r2SCAN+rVV10 run on Ag2In2TeS3 in C2 finished: formation energy = -0.48 eV per atom
DFT (r2SCAN) run on Ti₇Co₁₆Ge₈Bi in Fm-3m finished: formation energy = -0.34 eV per atom
DFT (r2SCAN) run on Ta₃Al₂N in P4₁32 finished: formation energy = -0.72 eV per atom
r2SCAN+U run on Cr8Hf7WF48 in I4/mmm finished: formation energy = -3.43 eV per atom
r2SCAN+rVV10 run on Pb15WS48 in P1 finished: formation energy = -0.25 eV per atom
DFT (r2SCAN) run on CuAlTeSe in I2₁2₁2₁ finished: formation energy = -0.56 eV per atom
hybrid DFT (HSE06) run on orthorhombic LaGaO₃ finished: formation energy = -2.80 eV per atom
DFT (r2SCAN) run on ScIr₂In in Fm-3m finished: formation energy = -0.73 eV per atom
DFT-PBEsol run on NaCdBi in Pnma finished: formation energy = -0.24 eV per atom
DFT-PBEsol run on In₂AsSe in P4/mmm finished: formation energy = -0.30 eV per atom
hybrid DFT (HSE06) run on epsilon-Ag₂V₄O₁₁ finished: formation energy = -1.98 eV per atom
DFT-PBEsol run on UOs₂Si₂ in I4/mmm finished: formation energy = -0.48 eV per atom
DFT (r2SCAN) run on Sc₄AsS₃ in I4/mmm finished: formation energy = -1.99 eV per atom
DFT (r2SCAN) run on PdSe in P4₂/m finished: formation energy = -0.39 eV per atom
DFT (r2SCAN) run on LaMgTl in P-62m finished: formation energy = -0.48 eV per atom
DFT (r2SCAN) run on Al₄₈Ge₁₁O₉₄(CO₂) in C2/m finished: formation energy = -2.91 eV per atom
DFT (r2SCAN) run on Sr₆P₃N in R-3c finished: formation energy = -1.13 eV per atom
DFT (r2SCAN) run on Ti6Fe7Al17 in Fm-3m finished: formation energy = -0.38 eV per atom
r2SCAN+rVV10 run on Ag2HgGeTe4 in I-4 finished: formation energy = -0.09 eV per atom
r2SCAN+rVV10 run on ordered Bi₂Te₂.₅S₀.₅ in R-3m finished: formation energy = -0.30 eV per atom
DFT (r2SCAN) run on Ti₃B₃N in Cmcm finished: formation energy = -1.29 eV per atom
hybrid DFT (HSE06) run on BaTiN2 in P4/nmm finished: formation energy = -1.38 eV per atom
DFT (r2SCAN) run on RhSb₃ in Im-3 finished: formation energy = -0.44 eV per atom [measured: formation enthalpy = -140 kJ/mol (give or take 0.022, by direct synthesis calorimetry)]
HSEsol run on NiIn₁₅Te₈S₁₆ in Cm finished: formation energy = -0.54 eV per atom
r2SCAN+rVV10 run on PrTh3As4 in Cmmm finished: formation energy = -1.66 eV per atom
r2SCAN+rVV10 run on In8BiAs7 in F-43m finished: formation energy = -0.30 eV per atom
r2SCAN+rVV10 run on Li₂MgSnS₄ in Pmn2₁ finished: formation energy = -1.22 eV per atom
r2SCAN+rVV10 run on C₂H₆P₂S₆ in P2₁/c finished: formation energy = -0.20 eV per atom
DFT-PBEsol run on Y₄HgS₂ in Cmcm finished: formation energy = -1.45 eV per atom
hybrid DFT (HSE06) run on Sr₆YGa(BO₃)₆ in R-3 finished: formation energy = -2.91 eV per atom
DFT (r2SCAN) run on YCu₃Ni₄O₁₂ in Im-3 finished: formation energy = -1.30 eV per atom
DFT (r2SCAN) run on YZn5 in P6/mmm finished: formation energy = -0.35 eV per atom